Simulation summary

Within r²SCAN, SnGa₃Ba₂ (P3m1) is found to have a bulk modulus B0 of 41 GPa.

Within r²SCAN, SnNi₂Tm₂ (P4/mbm) is found to have a clean-limit coherence length (r2SCAN) of 2155 nm, a clean-limit London penetration depth (r2SCAN) of 54 nm, a λ⟨ω²⟩ (r2SCAN) of 75 meV² and a logarithmic average phonon frequency ω_log in r2SCAN of 11.8 meV.

BaPd2Zn2 (Fddd) was studied in r²SCAN, where its ρ(300 K) for 8 nm × 8 nm wire (r2SCAN, SOC-corrected where applicable) equals 33.8 μΩ·cm, its electron Drude lifetime τD at T = 300 K from r2SCAN, with spin–orbit correction if any equals 9.3 fs, its ρph(77 K) from Ziman's formula (r2SCAN, with any SOC correction) equals 9.18 μΩ·cm, its unscreened plasma frequency (r2SCAN, spin-orbit corrected where applicable) equals 3.55 eV, its phonon-limited TCR at 300 K equals 0.342 % per K and its r2SCAN electrical resistivity anisotropy ratio (max/min, including any SOC correction) equals 3.25.

Cu2Sb (P4/nmm) was studied in r2SCAN+rVV10, where its total magnetic moment per atom equals 0.00 μB/atom.

BiAlCdTe (Pca2₁) (temperature: 300, bands: hse06, carriers: electrons, doping: 19) was studied in strained cells' stresses (r2SCAN+rVV10), where its longitudinal elastic stiffness given to AMSET equals 68 GPa.

4H-NbSe2 (P-6m2) was studied in r2SCAN+rVV10, where its width of the photon-energy range with indefinite permittivity equals 0.00 eV, its C* (CIE L*C*h) equals 6, its CIELAB L* equals 65, its a* (redness/greenness) equals -2, its CIELAB yellow-blue coordinate b* equals -6 and its minimum plasma energy over polarizations equals 0.92 eV.

Al₂CaS₄ (R3̄m) was studied in HSE, where its theoretical smallest direct gap equals 2.69 eV. In experiments on Al2CaS4 (Fddd), the band gap is 4.83 eV (single crystal, 13 K, optical absorption).

OsNa₂O₄ (P6̄2m) was studied in r2SCANh, where its theoretical electronic band gap equals 1.42 eV.

Within Boltzmann equation in PET-MAD, on a structure that the potential relaxed and DFT didn't, orthorhombic Ta₃N₅ (temperature: 300, grain: 20) is found to have a κl,avg (grain size 20 nm, 300 K, MLIP-BTE) of 4.23 W/(m K).

Within r²SCAN, Gd₆TeO₁₂ (R3̄) is found to have a frequency of the lowest Γ-point optical mode of 89 1/cm.

Ta3AlC4 (Pm-3m) was studied in r²SCAN, where its width of the photon-energy range with indefinite permittivity equals 0.00 eV, its C* (CIE L*C*h) equals 11, its CIELAB L* equals 64, its a* (redness/greenness) equals 4, its CIELAB yellow-blue coordinate b* equals -10 and its minimum plasma energy over polarizations equals 6.49 eV.

SrCrO(BO3) (Pnma) was studied in r2SCAN+U, where its E_f equals -2.81 eV atom⁻¹.

Pd5Al6 (Immm) was studied in r²SCAN, where its bulk modulus B0 equals 152 GPa.

Ag2ZnSnTe4 (I-4) was studied in AMSET without the carriers' screening of phonons (r2SCAN's bands fitted to HSE06's, with spin-orbit coupling), where its n-type Seebeck coefficient S (10¹⁹ cm⁻³, 600 K, AMSET) equals -178 μV/K, its 1/τ_POP (electrons, pure crystal, 600 K) equals 25.4 per ps and its fraction of electron scattering due to polar phonons in the pure crystal at 600 K equals 89 %.

Within r²SCAN, NiSc₂Ge (P2₁/m) is found to have an E_f of -0.74 eV atom⁻¹.

Within r²SCAN, Fe₄MnZnO₈ (F4̄3m) is found to have a crystallographic density Dx of 5.20 g cm⁻³, an energy relative to the most stable decomposition products of 23 meV/atom and a cohesive energy per atom of 5.00 eV atom⁻¹. In experiments on Mn0.5Zn0.5Fe2O4 (alloy, spinel, Fd-3m), the density is 5240.5 kg/m³ (powder, nanostructure, X-ray density, nanocrystalline, nominal composition, secondary Fe2O3 phase present, X-ray diffraction).

Within a photodiode's simulation (drift-diffusion, with HSE06's gap and AMSET on r2SCAN's bands), TaSr₅N₅ (Pbcm) is found to have a PD bandwidth of 2.45 GHz, an efficiency-bandwidth product of 2.45 GHz, a photodiode saturation current density of 179.4 A/cm² and a QE (λ = 355 nm) of 100 %.

SrS (Pm3̄m) was studied in PBE0, where its static relative permittivity equals 24.7. Experimentally, SrS (Fm-3m) has a static permittivity of 9.4.

Ag₂BaF₄ (Pnma) was studied in r²SCAN, where its modulus of rigidity (G) equals 15 GPa and its Young's modulus equals 41 GPa.

Within HSE, SbCl₃F₂ (I4̄) is found to have a Nv*K* (electrons, HSE06) of 1, a me* (HSE06, lightest direction) of 0.53 mₑ, an effective mass m* of electrons along the axis of largest mass from the HSE06 hybrid functional of 1.00 mₑ, a HSE06 minimum direct CB1–CB2 splitting near the CBM of 0.99 eV, an assured electron Fermi-surface complexity factor Nv*K* at the HSE06 level of 1 and an assured electron density-of-states effective mass (HSE06) of 0.76 mₑ.

Within DD-RSH-CAM with spin-orbit coupling, NbScO₄ (C2/m) is found to have a theoretical DD-RSH-CAM minimum direct gap minus fundamental gap of 0.54 eV.

Within r²SCAN, Pt₂Zr₄N (Fd3̄m) is found to have a vF (rms) of 2.10 10⁵ m/s, a Drude plasma frequency for E ∥ a of 1.03 eV, a ħω_p,b of 1.03 eV and a c-axis plasma energy ħω_p of 1.03 eV.

NbZr₃C₄ (Pm3̄m) was studied in r²SCAN, where its vF (rms) equals 7.30 10⁵ m/s, its Drude plasma frequency for E ∥ a equals 4.85 eV, its ħω_p,b equals 4.85 eV and its c-axis plasma energy ħω_p equals 4.85 eV.

Within r²SCAN, Ga₄Pr₃LaO₁₂ (Pm) is found to have a bulk modulus B0 of 181 GPa.